{"compound": "Cu4AgAl5", "space_group": "P4/mmm", "method": "r²SCAN", "remark": "doubtful: the cell's symmetry or starting geometry may have kept it from a lower structure", "lattice parameter along the a axis [Å]": 2.817, "unit-cell edge length c [Å]": 17.31, "shortest Cu nearest-neighbour distance [Å]": 2.570, "longest center-to-vertex distance in the Cu coordination polyhedron [Å]": 2.817}
{"compound": "Ca2TiSnPN3", "space_group": "Pm", "system": "(001) in-plane biaxial strain of +2.4%, no out-of-plane cell relaxation", "method": "r²SCAN", "energy relative to the unstrained structure [meV/atom]": 13.01, "mean in-plane stress (negative in compression) [GPa]": 5.679}
{"compound": "triclinic tetrathiafulvalene (C6H4S4)", "system": "P = 1.5 GPa", "lab value": "C6H4S4 (P-1) at ambient pressure: volume 14.46 Å³/atom (100 K, diffraction)", "method": "SevenNet-l3i5+D3(BJ) (machine-learned potential)", "atomic volume [Å3/atom]": 12.6}
{"compound": "ordered BiOCl0.5Br0.5", "system": "two-dimensional crystal, +1% in-plane biaxial strain", "method": "SevenNet-l3i5+D3(BJ) (machine-learned potential)", "frequency of the lowest Γ-point optical mode (negative values denote imaginary frequencies) [cm^-1]": 58.33}
{"compound": "TaW3", "space_group": "Immm", "system": "+1.5% biaxial strain in the (100) plane", "method": "PET-OMAD-S (machine-learned potential)", "energy relative to the unstrained structure [meV/atom]": 8.801, "mean in-plane stress (negative in compression) [GPa]": 5.819}
{"compound": "C3H12GaN", "space_group": "R3m", "method": "RS-DDH", "calculated band gap [eV]": 8.66}
{"compound": "TiNi3", "space_group": "P63/mmc", "method": "r²SCAN", "atomic volume [Å3/atom]": 11.4}
{"compound": "KYIn2I6", "space_group": "R3", "method": "SevenNet-l3i5 (machine-learned potential)", "bulk elastic modulus [GPa]": 5}
{"compound": "In4NP2As", "space_group": "P3m1", "method": "MACE-MPA-0 (machine-learned potential)", "atomic volume [Å3/atom]": 24.4}
{"compound": "CdAl2GeO6", "space_group": "P-3m1", "method": "MACE-MPA-0+D3(BJ) (machine-learned potential)", "atomic volume [Å3/atom]": 10.9}
{"compound": "Zn2CuGaSe4", "space_group": "Amm2", "method": "r²SCAN", "relative energy E_rel (reference: I-42m ordering) [meV/atom]": 45.52}
{"compound": "Fe3In", "space_group": "P63/mmc", "system": "magnetic ordering: UUD", "method": "PBEsol", "mean nearest-neighbour distance [Å]": 2.485}
{"compound": "Au2AgPd7Sn2", "space_group": "Cm", "method": "r²SCAN", "density of states N(E) averaged over approximately E_F ± 0.4 eV [states/eV per atom]": 0.400}
{"compound": "TiW2CrN4", "space_group": "P3m1", "system": "biaxial ε_∥ = -2.4%, (0001) plane", "method": "PBEsol", "atomic volume [Å3/atom]": 9.1}
{"compound": "ferric telluride (Fe2Te3)", "space_group": "R-3", "method": "r²SCAN", "net magnetic moment μ [μB/atom]": 0.93}
{"compound": "CsClF2", "space_group": "R-3m", "method": "r²SCAN", "atomic volume [Å3/atom]": 29.3}
{"compound": "TiSnO4", "space_group": "I-4m2", "method": "evGW@r2SCAN", "calculated band gap [eV]": 5.25}
{"compound": "AgSnSb", "space_group": "P3m1", "system": "+1% biaxial strain in the (0001) plane", "method": "vdW-DF-C09", "remark": "doubtful: it relaxed to a cell whose proportions differ from the given one's by over 8%", "calculated band gap [eV]": 0.00}
{"compound": "AgIn2BiSe2", "space_group": "I-4m2", "method": "r²SCAN", "bulk elastic modulus [GPa]": 44}
{"compound": "InAl3PSb3", "space_group": "Pmm2", "method": "SOGGA11", "transverse acoustic velocity v_T in polycrystalline form [km s⁻¹]": 2.029, "Debye temperature from elastic constants [K]": 223.2}
{"compound": "PtPd2Tl", "space_group": "P4/mmm", "method": "HSE06", "calculated band gap [eV]": 0.00}
{"compound": "Ba4NiBiO8", "space_group": "Cmmm", "system": "+4.5% uniaxial strain along [001]", "method": "TM", "density of states N(E) averaged over approximately E_F ± 0.4 eV [states/eV per atom]": 0.197}
{"compound": "cubic thallium monobromide", "space_group": "Pm-3m", "lab value": "a = 3.97 Å (CsCl type, 298 K), density 7.557 g/cm³ (B2)", "method": "HSE06", "lattice parameter along the a axis [Å]": 4.034, "density [g/cm³]": 7.190, "mean nearest-neighbour distance [Å]": 3.494}
{"compound": "Cu2ZnO4", "space_group": "I41/a", "system": "-1.2% biaxial strain in the (001) plane", "method": "r²SCAN", "atomic volume [Å3/atom]": 9.6}